| formula | space group | system | observed | functional | average volume per atom [Å³/atom] |
|---|---|---|---|---|---|
| InAlN2 | Cm | -2.25% uniaxial strain along [010] | - | PET-OMat-S (machine-learned potential) | 13.0 |
| Mn$_{3}$Ge | Pm$\bar{3}$m, No. 221 | - | - | DFT (PBE) | 12.1 |
| Ti2SiCN2 | P3m1 | - | - | optB88-vdW | 9.4 |
| CoNiSi$_{4}$ | P4/mmm, No. 123 | uniaxial strain ε = +1.5% along [100] | - | SevenNet-0 (machine-learned potential) | 13.1 |
| Sc$_{2}$AlN$_{3}$ | P$\bar{3}$m1, No. 164 | - | - | DFT (PBEsol) | 10.2 |
| TiNb2CN2 | I4mm | +1.6% uniaxial strain along [001] | - | DFT (PBE) | 10.7 |
| LuV$_{3}$O$_{9}$ | P2$_{1}$/m, No. 11 | - | - | PBE+U | 10.9 |
| NiWNb$_{2}$Mo$_{4}$ | P4/mmm, No. 123 | +0.5% (001) biaxial strain | - | DFT (PBE) | 15.9 |
| Mn$_{6}$IrNiN$_{2}$ | P4/mmm, No. 123 | - | - | DFT (PBE) | 10.5 |
| In4GaPAs4 | I4mm | - | - | DFT (PBE) | 22.5 |
| rock-salt gallium telluride | - | 4 GPa | GaTe (C2/m) at ambient pressure: volume 29.94 Å³/atom (diffraction) | MACE-MPA-0 (machine-learned potential) | 24.3 |
| In$_{5}$PSb$_{4}$ | R3m, No. 160 | uniaxial strain ε = -0.75% along [0001] | - | PET-OMAD-S (machine-learned potential) | 32.5 |